Cd3 S2 Te4 Zn3 [P3m1, #156]
functional: DFT (r2SCAN)
average volume per atom: 28.6 A^3/atom

B4 Nb1 Sr1 [P6/mmm, #191]
functional: DFT (LDA)
average volume per atom: 10.7 A^3/atom

Ca1 La2 O4 [Fd-3m, #227]
functional: MS1
average volume per atom: 18.7 A^3/atom

As1 Sb1 Zn1 [P3m1, #156], (0001) biaxial strain, ε = -3%
functional: DFT (r2SCAN)
average volume per atom: 20.9 A^3/atom

α-quartz GeO2 [P3121]
functional: MS2
average volume per atom: 13.6 A^3/atom
measured: volume = 13.53 Å³/atom (diffraction)

Sc4 Se1 Te2 [R-3m, #166]
functional: SevenNet-0 (machine-learned potential)
average volume per atom: 24.1 A^3/atom

K2 N2 Ti1 [P-3m1, #164]
functional: HISS
average volume per atom: 18.5 A^3/atom

Fe1 Ni1 Ti1 Zn1 [F-43m, #216]
functional: DFT (r2SCAN)
average volume per atom: 12.1 A^3/atom

C1 F1 K1 O3 Sr1 [P-6m2, #187]
functional: DFT (LDA)
average volume per atom: 14.9 A^3/atom
measured: volume = 16.07 Å³/atom (293 K, diffraction)

NaCl-type SnS
functional: r²SCAN+rVV10
average volume per atom: 24.2 A^3/atom
measured: volume = 24.39 Å³/atom (diffraction)

huanzalaite (MgWO4), -0.5% uniaxial strain parallel to [010]
functional: DFT (r2SCAN)
average volume per atom: 10.9 A^3/atom
measured: unstrained MgWO4 (P2/c): volume = 11.00 Å³/atom (diffraction)

Al4 As1 In1 P4 [I-4, #82]
functional: DFT (LDA)
average volume per atom: 21.3 A^3/atom